Calculations on rhombohedral NaBiRu$_{2}$O$_{6}$ [No. 146] with MACE-MPA-0 (machine-learned potential) (remark: without LO-TO splitting) yield an ω$_{max}$(Γ) of 551 cm^-1. Calculations on rutile-type NiF$_{2}$ ((001) in-plane biaxial strain of -1.6%) with MACE-MPA-0 (machine-learned potential) (remark: without LO-TO splitting) yield an ω$_{max}$(Γ) of 487 cm^-1. With PET-OMAD-S (machine-learned potential), we obtain for rhombohedral TaCu [No. 166] (remark: without LO-TO splitting) an ω$_{max}$(Γ) of 207 cm^-1. Calculations on tetragonal Pt$_{2}$CuAl$_{6}$ [No. 139] ((001) in-plane biaxial strain of +1.5%) with EAM (force field) (remark: without LO-TO splitting) yield an ω$_{max}$(Γ) of 282 cm^-1. Calculations on rhombohedral Ga$_{7}$AlSb$_{2}$As$_{6}$ [No. 146] with GFN1-xTB (tight binding) (remark: without LO-TO splitting) yield an ω$_{max}$(Γ) of 331 cm^-1. With DFT-r2SCAN, we obtain for a freestanding sheet of GeTe (strained +2% along both in-plane axes) (remark: without LO-TO splitting) an ω$_{max}$(Γ) of 199 cm^-1. Calculations on orthorhombic Ga$_{5}$AlSb$_{6}$ [No. 21] with PET-MAD-S 1.6 (machine-learned potential) (remark: without LO-TO splitting) yield an ω$_{max}$(Γ) of 313 cm^-1. With DFT-PBE, we obtain for zinc-blende CdSe [No. 216] (remark: without LO-TO splitting) an ω$_{max}$(Γ) of 155 cm^-1. Experimentally, it has a zone-centre TO phonon of 169 cm⁻¹ (zincblende, 300 K). With SevenNet-0 (machine-learned potential), we obtain for In2AlAsSb2 [Imm2] (remark: without LO-TO splitting) an ω$_{max}$(Γ) of 296 cm^-1. Calculations on LiHgP [F-43m] with DFT-PBE (remark: doubtful: the k-mesh, or the interpolation on it, may be too coarse; without LO-TO splitting) yield an ω$_{max}$(Γ) of 236 cm^-1. With MACE-MPA-0 (machine-learned potential), we obtain for tetragonal ScBa$_{2}$NbO$_{6}$ [No. 123] (remark: without LO-TO splitting) an ω$_{max}$(Γ) of 717 cm^-1. With RPBE, we obtain for zinc-blende AlP [No. 216] (applied [110]–[001] shear of +3.38%) (remark: without LO-TO splitting) an ω$_{max}$(Γ) of 426 cm^-1. When unstrained AlP (sphalerite, F-43m) is measured, the zone-centre TO phonon is 439 cm⁻¹ (298 K). Calculations on cubic Ba$_{2}$ZrTiO$_{6}$ [No. 225] (pressure: 20 GPa) with DFT-PBE (remark: without LO-TO splitting) yield an ω$_{max}$(Γ) of 873 cm^-1. Calculations on a freestanding sheet of Si with TPSS (remark: without LO-TO splitting) yield an ω$_{max}$(Γ) of 591 cm^-1. Calculations on hexagonal SrCuSb [No. 194] with DFT-r2SCAN (remark: without LO-TO splitting) yield an ω$_{max}$(Γ) of 183 cm^-1. Calculations on rhombohedral SiGe [No. 166] ((0001) in-plane biaxial strain of +1%) with SevenNet-l3i5 (machine-learned potential) (remark: without LO-TO splitting) yield an ω$_{max}$(Γ) of 447 cm^-1. Experimentally, Si0.5Ge0.5 (diamond-type random alloy, Fd-3m) has a highest zone-centre phonon of 490 cm⁻¹ (film, 300 K, Raman scattering). Calculations on cubic LiRuIn$_{2}$ [No. 225] ((110) in-plane biaxial strain of +4.5%) with DFT-PBEsol (remark: without LO-TO splitting) yield an ω$_{max}$(Γ) of 371 cm^-1. With DFT-PBEsol, we obtain for alpha-cristobalite SiO$_{2}$ [No. 92] ((100) in-plane biaxial strain of -1%) (remark: without LO-TO splitting) an ω$_{max}$(Γ) of 1182 cm^-1. Experimentally, unstrained SiO2 (P41212) has a highest zone-centre phonon of 1196 cm⁻¹ (powder, infrared spectroscopy). Calculations on rhombohedral IrNiSi$_{4}$ [No. 166] with MACE-MPA-0 (machine-learned potential) (remark: without LO-TO splitting) yield an ω$_{max}$(Γ) of 348 cm^-1. Calculations on orthorhombic TlAlPAs [No. 25] with PET-OMAD-S (machine-learned potential) (remark: without LO-TO splitting) yield an ω$_{max}$(Γ) of 397 cm^-1. Calculations on hexagonal HfLu [No. 187] (at the lattice parameters of HfZr) with DFT-PBE (remark: without LO-TO splitting) yield an ω$_{max}$(Γ) of 127 cm^-1. With AM05, we obtain for orthorhombic GeSnO$_{4}$ [No. 65] (remark: without LO-TO splitting) an ω$_{max}$(Γ) of 753 cm^-1. Calculations on Mg2SSe [P4/mmm] (+1.5% uniaxial strain along [110], other dimensions held) with MACE-MPA-0 (machine-learned potential) (remark: without LO-TO splitting) yield an ω$_{max}$(Γ) of 253 cm^-1. With SevenNet-l3i5 (machine-learned potential), we obtain for monoclinic Ni$_{2}$PdCuSn$_{4}$ [No. 10] (remark: without LO-TO splitting) an ω$_{max}$(Γ) of 247 cm^-1.